Cs1 I3 Sc1 (space group P6_3/mmc, hexagonal) by vdW-DF-cx => enthalpy of formation -1.38 eV/atom
(NO2)PF6 (space group C2/m) by BSE on r2SCAN => linear dichroism at the N 1s absorption edge 23.101 Mb, Bethe-Salpeter exciton binding energy E_b of the first N 1s absorption peak 9.6 eV
ordered Ga0.5Al0.5F3 (space group C2/m, monoclinic) by r2SCAN, of the electrons alone, at long wavelengths => birefringence Δn 0.009, n 1.386
NbW3 (space group P4/mmm) by r2SCAN meta-GGA => density 16.36 g/cm3, E_hull (compound itself excluded from the hull) 15 meV/atom, cohesive energy E_c 7.63 eV/atom, density of states at the Fermi energy 0.39 per eV per atom
CeSiO4 (space group Cmcm) by HSE06 hybrid DFT => calculated direct gap E_g^dir 2.83 eV
Ge1 O3 Ti1 (space group R-3, rhombohedral) by r2SCAN+rVV10 => enthalpy of formation -2.48 eV/atom
anhydrite (CaSO4) (space group Cmcm) by r2SCAN meta-GGA (remark: without LO-TO splitting) => maximum zone-center phonon frequency (no LO-TO splitting) 1152 cm-1 [lab value: highest zone-centre phonon 1160 cm⁻¹ (Raman)]
Ge5Te2I2 (space group P-3m1) by r2SCAN+rVV10 => total magnetic moment per atom 0.00 Bohr magnetons per atom